Calculated properties

[LAK] Mg₃S₂Te in No. 164, ε_[11-20] = -1%, uniaxial: calculated direct gap Eg,dir = 1.857 eV
[PBE0-1/3] Li3AsO4 in P-43n, +1.5% biaxial strain in the (001) plane: calculated direct gap Eg,dir = 7.546 eV, median of the energy distribution of optical transitions = 13.94 eV
[HSE06+D3(BJ)] C₁₈H₁₂N₂O₂ in No. 5, under 4 GPa pressure: calculated direct gap Eg,dir = 3.544 eV
[M08-HX] AgSbS2 in Pnma, at 3 GPa: calculated direct gap Eg,dir = 4.624 eV, median of the energy distribution of optical transitions = 7.198 eV [experiment: AgSbS2 (miargyrite, monoclinic, Cc) at ambient pressure: band gap 1.72 eV (powder, diffuse reflectance spectroscopy)]
[DFT-r2SCAN] calcium indium bromide CaInBr₃ in No. 62: calculated direct gap Eg,dir = 3.223 eV
[DD-r2SCANH] lutetium niobium oxide Lu₃NbO₇ in No. 62: calculated direct gap Eg,dir = 5.005 eV [experiment: Lu3NbO7 (alloy, Fm-3m): band gap 3.8 eV (absorption edge in optical transmission)]
[DFT-PBEsol] sodium uranium oxide Na₄UO₅ in No. 87, ε_[001] = +0.75%, uniaxial: calculated direct gap Eg,dir = 2.239 eV
[HSE06@PBE] ordered WS₀.₇₅Se₁.₂₅ in No. 6, +1.6% (001) biaxial strain, out-of-plane dimension fixed: calculated direct gap Eg,dir = 1.694 eV
[HSE06+D3] C₈H₆Te₂ in No. 14, under 1 GPa pressure: calculated direct gap Eg,dir = 2.574 eV, hole conductivity effective mass (directional harmonic mean) = 0.945 m₀
[GW (G₀W₀@r2SCAN)] K2LaNb5O15 in P4/mbm, -3.6% biaxial strain in the (001) plane, other dimensions held: calculated direct gap Eg,dir = 3.561 eV
[M05-2X] rhodium tin telluride RhSnTe in No. 14, under 0.5 GPa pressure: calculated direct gap Eg,dir = 2.717 eV
[HSE06+D3(BJ)] TiNAt in No. 59, in the unit cell of HfNAt: calculated direct gap Eg,dir = 0.251 eV